Q: What does PBEsol give for tetragonal ordered Ti₄Mo₀.₅W₀.₅Ni₃ (space group I4/mmm)?
A: The theoretical band gap is 0.00 eV.

Q: What does HSE06 give for an isolated sheet of ordered W₀.₅Mo₀.₅S₁.₅Se₀.₅ (-2% in-plane uniaxial strain perpendicular to the shortest lattice vector)?
A: The theoretical band gap is 2.23 eV.

Task: estimate the HSE06 result for Mn5Fe2Pt3 (space group P4/mmm).
Answer: theoretical band gap 0.00 eV

Task: estimate the r2SCAN+rVV10 result for cubic TiTaFePt (space group F-43m).
Answer: theoretical band gap 0.00 eV

Q: What does r2SCAN give for orthorhombic MoAsP (space group Pca2₁) (under biaxial strain of +1% in the (001) plane)?
A: The theoretical band gap is 0.00 eV.

Task: estimate the vdW-DF3-opt2 result for tetragonal TaZnAl₂ (space group I4/mmm).
Answer: theoretical band gap 0.00 eV

Task: estimate the HSE06 result for orthorhombic Sc₂Te₃ (space group Fddd).
Answer: theoretical band gap 0.40 eV

Q: What does revTPSS give for orthorhombic ordered Ba₀.₅Sr₀.₅CaZnN₂ (space group Amm2)?
A: The theoretical band gap is 0.53 eV.

Q: What does HSE06 give for monoclinic Sr₂GeO₂Se₂ (space group C2/m) (fixed Sr₂GeO₂S₂ cell)?
A: The theoretical band gap is 2.68 eV.

Q: What does r2SCAN give for Cr4Ge2CN (space group P-3m1) (spins alternating (11-20) planes)?
A: The theoretical band gap is 0.00 eV.

Task: estimate the r2SCAN0 result for hexagonal SrLiP (space group P6₃/mmc).
Answer: theoretical band gap 2.98 eV

Q: What does HSE06@PBE give for GaAl2N3 (space group P3m1)?
A: The theoretical band gap is 4.33 eV.
Measurements on GaAl2N3 (alloy, P63mc) find a band gap of 4.87 eV (film, optical transmittance and reflectance).